Calculated properties

When CuAu-ordered Ga<sub>0.5</sub>Al<sub>0.5</sub>As (uniaxial strain ε = +1.6% along [001]) is calculated with PBEsol on HSE06 bands with spin–orbit coupling, the orientation-averaged electron mobility at 300 K is 1381 cm²/(V s), the electron mobility parallel to the applied stress at 300 K is 1533 cm²/(V s), the average μ<sub>e</sub> perpendicular to the stress direction at T = 300 K is 1305 cm²/(V s), the one-third of the trace of the hole mobility tensor at 300 K is 312.5 cm²/(V s), the μ<sub>p</sub> (∥ stress, 300 K) is 253.4 cm²/(V s) and the 300 K mobility of holes averaged over directions perpendicular to the stress is 342.0 cm²/(V s).
When Ta<sub>2</sub>MoN<sub>3</sub> (P-6m2) is calculated with GGA-PBEsol, the lowest ω<sub>opt</sub>(Γ) (< 0 if imaginary) is 121.2 1/cm.
When L12 Pt<sub>3</sub>Sn (Pm-3m) is calculated with GGA-PBEsol, the bulk elastic modulus is 232 GPa.
When CuAl<sub>3</sub> (P4/mmm) is calculated with r²SCAN, the phonon contribution to the basal-plane electrical resistivity at 300 K is 3.348 uOhm cm, the phonon contribution to the c-axis resistivity at 300 K is 5.021 uOhm cm, the λ is 0.320 and the mean free path l<sub>e</sub> of conduction electrons at 300 K is 20.83 nm.
We ran GGA-PBEsol on PtBiSe (P213) (remark: doubtful: differences from other cells or methods may come from unequal k-meshes, smearings or other settings) and found that its average linear CTE at 300 K is 7.829 10⁻⁶/K and its overall Grueneisen parameter (T = 300 K) is 1.389.
When AlN ((0001)-plane biaxial strain: -1.2%) is calculated with WC, the mean atomic volume is 10.4 Å³ per atom. Experiment gives unstrained AlN (P63mc) a volume of 10.43 Å³/atom (diffraction).
When delta-TiH<sub>2</sub> (Fm-3m) ((001)-plane biaxial strain: -4.5%) is calculated with LDA, the mean density of states in a window of roughly ±0.2 eV centred on E<sub>F</sub> is 0.285 states/eV per atom, the Fermi velocity averaged over the Fermi surface is 2.908 10⁵ m/s, the intraband plasma frequency ω<sub>p</sub> (isotropic average) is 3.162 eV, the in-plane Drude plasma frequency is 3.365 eV, the bare c-axis plasma frequency ω<sub>p</sub>,c is 2.709 eV and the orientation-averaged ρλ product is 17.76 10⁻¹⁶ Ω m².
When half-Heusler LiZnN is calculated with LDA, the mean atomic volume is 9.1 Å³ per atom. In the lab, it shows a volume of 9.67 Å³/atom (diffraction).
When MgO is calculated with GGA-PBEsol, the mean atomic volume is 9.3 Å³ per atom. When it is measured, the volume is 9.34 Å³/atom (diffraction).
We ran LDA on CaO and found that its computed E<sub>g</sub> (direct) is 3.842 eV. In the lab, CaO (Fm-3m) shows a smallest direct gap of 7.08 eV (assigned to Γ though others put the least direct gap at X, at an unstated temperature).
When Pb<sub>2</sub>Si (Fm-3m) is calculated with RPBE, the computed E<sub>gap</sub> is 0.00 eV.
We ran LAK on Si2CSn (Fmm2) (+1% uniaxial strain along [001]) and found that its E<sub>strain</sub> is 0.896 meV/atom and its σ<sub>uniaxial</sub> (tensile > 0) is 1.632 GPa.